First-principles data

As measured, bulk CdCl2 (R-3m) has a band gap of 6.4 eV (single crystal, near-normal-incidence reflectance).
Q: What does HSE06@PBE give for an ultrathin sheet of rhombohedral CdCl2 (#166) (number of layers: 4)?
A: The calculated Eg^dir is 4.935 eV.

In experiments on bulk GaP (zincblende, F-43m), the smallest direct gap is 2.78 eV (300 K, at zone centre).
Q: What does PBE+D3(BJ) give for the (110) surface of zinc-blende GaP (F-43m) (7.7 Å film)?
A: The calculated Eg^dir is 1.924 eV.

Task: estimate the PBE+D3(BJ) result for tetragonal SnCdNa2S4 (001) (#121) (slab thickness = 16.4 Å).
Answer: calculated Eg^dir 0.636 eV

Q: What does HSEsol give for the (100) surface of KLaHf2O6 (Imm2) (5.9 Å film)?
A: The calculated Eg^dir is 5.040 eV.